First-principles data

crystal; space group; case; functional; remark; result; experiment
rocksalt calcium oxide; -; -; LDA; -; computed band gap 3.47 eV; band gap = 7.0 eV (NaCl type, approximate value)
tetragonal BaAuSF; No. 129; -; PET-OMAD-S (machine-learned potential); without LO-TO splitting; highest zone-center phonon frequency 273 cm⁻¹; -
antifluorite sodium selenide; No. 225; -; PBE0@PBE; -; computed smallest direct gap 3.619 eV; -
rock-salt RbH; Fm-3m; -; HSE06; -; computed smallest direct gap 3.919 eV; band gap = 4.91 eV (powder, optical transmission)
tetragonal Li2SiN2; No. 139; -; PBEsol; -; "hole mass (harmonic mean over directions) 1.292 m_e; elastic constant C11 62.73 GPa; elastic constant C12 23.09 GPa; elastic constant C13 38.73 GPa; elastic constant C33 151.1 GPa"; -
tetragonal silver gallium sulfide (AgGaS2); No. 122; in the unit cell of AgGaSe2; PBE; -; hole mass (harmonic mean over directions) 0.299 m_e; -
fcc palladium; -; -; MACE-MPA-0 (machine-learned potential); -; bulk modulus 141 GPa; bulk modulus = 180.8 GPa (300 K)
2H-SiC; P63mc; -; GFN1-xTB (tight binding); -; hole mass (harmonic mean over directions) 1.056 m_e; SiC (α, P63mc): hole mass = 1 m_e (weighted average)
tetragonal beryllium sulfate (BeSO4); No. 82; +1.2% biaxial strain parallel to (001); PET-MAD-S 1.6 (machine-learned potential); -; volume 11.8 Å³ per atom; unstrained BeSO4 (I-4): volume = 11.59 Å³/atom (diffraction)
tetragonal Pb2SnS2Se; No. 139; +0.75% biaxial strain parallel to (001); PET-OMat-S (machine-learned potential); -; volume 27.7 Å³ per atom; -
Mo2RhAl5; P4/mmm; -; PBEsol; -; volume 14.7 Å³ per atom; -
hcp zinc; -; +1.2% uniaxial strain parallel to [11-20]; PBEsol; -; "density of states within about 0.2 eV of the Fermi level 0.208 states/eV per atom; mean Fermi velocity 13.33 10⁵ m/s; Drude plasma energy (mean over directions) 9.222 eV; resistivity times mean free path, ρλ (mean over directions) 8.851 10⁻¹⁶ Ω m²"; unstrained Zn (P63/mmc): plasma energy = 10 eV
rhombohedral MgZnSe2; No. 160; -; PBEsol; -; "hole mass (harmonic mean over directions) 0.298 m_e; shear modulus (Hill average) 19.94 GPa; Young's modulus (Hill average) 53.41 GPa; elastic constant C11 87.79 GPa; elastic constant C12 40.85 GPa"; -
trigonal MgBeSe2; No. 156; -; GLLB-SC; -; hole mass (harmonic mean over directions) 0.624 m_e; -
B2 CoAl; Pm-3m; at 9 GPa; PBEsol; -; volume 10.8 Å³ per atom; -
cubic cesium auride (CsAu); No. 221; +0.8% biaxial strain parallel to (110); SevenNet-0+D3(BJ) (machine-learned potential); -; volume 39.0 Å³ per atom; unstrained CsAu (Pm-3m): volume = 38.71 Å³/atom (diffraction)
trigonal B2NP; No. 156; -; PBEsol; -; "lowest optical phonon at the zone centre (negative if imaginary) 265.6 cm⁻¹; mean lattice thermal conductivity at 300 K 53.09 W/(m K); lattice thermal conductivity across the c axis at 300 K 51.08 W/(m K); lattice thermal conductivity along the c axis at 300 K 57.12 W/(m K); mean lattice thermal conductivity at 300 K with a single isotope of each element 55.24 W/(m K)"; -
alpha-quartz SiO2; P3121; -1.2% biaxial strain in the (0001) plane; non-SCC DFTB (tight binding); -; "energy relative to the unstrained cell 0.886 meV/atom; mean in-plane stress, positive in tension -0.965 GPa"; -
Rb2PdC2; P-3m1; -; PBEsol; -; long-wavelength refractive index (mean over directions) 2.329; -
NbGa3; I4/mmm; -; PBEsol; -; elastic Debye temperature 458.8 K; -
C15 LaPt2; Fd-3m; -; r2SCAN; -; bulk modulus 156 GPa; -
hexagonal HfZrNb2N4; No. 187; -; PBEsol; -; volume 11.0 Å³ per atom; -
AlB2-type VB2; P6/mmm; -; PET-MAD-S 1.6 (machine-learned potential); -; "elastic constant C44 215.6 GPa; Poisson's ratio (Hill average) 0.128; longitudinal speed of sound in a polycrystal 10.39 km/s; transverse speed of sound in a polycrystal 6.785 km/s; elastic Debye temperature 1120 K"; Debye temperature = 693 K (calorimetric, low temperature, acoustic modes only convention, low-temperature heat capacity)
hexagonal close-packed magnesium; -; -1.5% biaxial strain parallel to (0001); r2SCAN; -; computed band gap 0.00 eV; unstrained Mg (P63/mmc): band gap = 0 eV (a metal, no gap)